Formula & Space group & Case & expt. & Functional & Remark & Result \\
\hline
HfSnSi2O8 & P2 & - & - & r2SCAN & - & electron band mass 0.49 m_e \\
Ti4NbN5 & No. 12 & -1% [100] uniaxial strain & - & r2SCAN & - & N(E) within ~0.2 eV of EF 0.419 states/eV per atom \\
ordered CdSe0.5Te0.5 & No. 123 & - & - & PBEsol & - & average volume per atom 25 Å3/atom \\
NaBiSe2 & No. 166 & - & - & r2SCAN & - & frequency of the lowest Γ-point optical mode (negative values denote imaginary frequencies) 66.20 cm⁻¹ \\
CPH6F & - & ultrathin sheet & - & TPSS & - & electron band mass 0.92 m_e \\
Sc3Ga5BAl3N12 & No. 157 & -1% (10-10) biaxial strain & - & PET-MAD-S 1.6 (machine-learned potential) & - & elastic strain energy 2.450 meV/atom; average of the two in-plane principal stresses (tension taken as positive) -3.488 GPa \\
Ge2SnTiO6 & No. 123 & - & - & AM05+U & doubtful & hole eff. mass (directional harmonic avg.) 1.415 m_e \\
Cu3GeO4 & Cm & at 3 GPa & - & r2SCAN+rVV10 & - & N(E) within ~0.2 eV of EF 0.498 states/eV per atom \\
ScIn2AlO6 & No. 146 & - & - & MS2 & - & electron band mass 0.30 m_e \\
YInGa2O6 & No. 8 & -1.2% [100] uniaxial strain & - & PET-OMAD-S (machine-learned potential) & - & elastic strain energy 0.639 meV/atom; uniaxial stress σ (positive in tension) -1.327 GPa \\
PbSiC2 & Pmm2 & at 1.5 GPa & - & rev-vdW-DF2 & - & maximum first-shell C–neighbour separation r_max 1.504 angstrom; volumetric change -2.753 % \\
ordered InCl0.5Br0.5 & No. 123 & - & - & PBE & - & ΔHf -0.7 eV per atom \\
Hf3Zr2CN4 & No. 160 & - & - & MACE-MPA-0 (machine-learned potential) & - & frequency of the lowest Γ-point optical mode (negative values denote imaginary frequencies) 72.76 cm⁻¹ \\
LiCrSi2O6 & No. 15 & spin-restricted & - & PBE+U & doubtful: it includes the strain energy of another functional's geometry & E − E(FM start) 3478 meV per Cr atom \\
Ge2PBr & - & ultrathin sheet, strained -1% along both in-plane axes & - & PBEsol & - & frequency of the lowest Γ-point optical mode (negative values denote imaginary frequencies) 44.06 cm⁻¹ \\
Rb2PtC2 & P-3m1 & - & volume = 26.08 Å³/atom (diffraction) & MS2 & - & average volume per atom 26 Å3/atom \\